Calculated properties

| Formula | Space group | System | Theory | Remark | Result | experiment |
|---|---|---|---|---|---|---|
| Sr3P2 (tristrontium diphosphide) | I-42d | Ge dopant on a P site (Ge(P)) | r2SCAN+rVV10, against HSE06's band edges | - | distance of the deepest charge transition level from the closer band edge 0.19 eV; ionisation energy ΔED of the germanium donor 0.19 eV | - |
| Ru5Zr2Si3 | R-3m | - | DFT (r2SCAN) | - | elastic shear modulus 112 GPa; Young's modulus E 291 GPa | - |
| SbSeI (antimony selenide iodide) | Pnma | - | r2SCAN+rVV10 | - | crystallographic density Dx 5.66 g cm⁻³; energy above the lowest-energy combination of other phases -42 meV per atom; cohesive energy per atom 2.68 eV/atom | density = 5.8 g/cm³ (single crystal) |
| L12 ScPt3 | Pm-3m | - | DFT (r2SCAN) | - | atomic volume 16 Å³/atom | volume = 15.50 Å³/atom (diffraction) |
| MnGaSi | I4mm | - | DFT (r2SCAN) | - | crystallographic density Dx 6.99 g cm⁻³; energy above the lowest-energy combination of other phases 162 meV per atom; cohesive energy per atom 3.65 eV/atom | - |
| Ta2N | P-31m | - | DFT (PBEsol) | - | elastic shear modulus 162 GPa; Young's modulus E 413 GPa | Ta2N (P63/mmc): Young's modulus = 400 GPa (film, vacuum annealed at 600 C, on sapphire, nanoindentation) |
| (21-30)-oriented NbTa2 surface | P-3m1 | - | DFT (r2SCAN) | - | surface formation energy 2.6 J m-2 | - |
| HgAg2GeS4 | Pc | - | DD-RSH-CAM | - | computed electronic band gap from the dielectric-dependent range-separated hybrid DD-RSH-CAM 1.95 eV | - |
| Cu6Al5 | Cm | - | DFT (r2SCAN) | - | elastic shear modulus 63 GPa; Young's modulus E 164 GPa | - |
| ZnCrO4 | Cmcm | - | hybrid DFT (HSE06) | - | computed lowest direct bandgap 3.38 eV | - |
| HfSe2S | P21/m | - | r2SCAN+D4 | - | E_exf per unit area 16.9 meV/Å^2 | - |
| Ba6YCrB6O18 | R-3 | - | hybrid DFT (HSE06) | the magnetic order is undecided | magnetic moment 0.1 μ_B/atom | - |
| ordered ZnTe0.8S0.2 | Imm2 | - | r2SCAN+rVV10 | - | crystallographic density Dx 5.52 g cm⁻³; energy above the lowest-energy combination of other phases 30 meV per atom; cohesive energy per atom 2.74 eV/atom | - |
| (102)-oriented NbZr surface | P4/nmm | slab: large | DFT (r2SCAN) | - | adsorption energy E_ads of F at the r2SCAN level -2.984 eV | - |
| orthorhombic dicalcium germanide | - | - | r2SCANh | - | magnetic moment 0.0 μ_B/atom | - |
| (010)-oriented ZnCa5O6 surface | C2/m | - | r2SCAN+rVV10 | - | surface formation energy 0.9 J m-2 | - |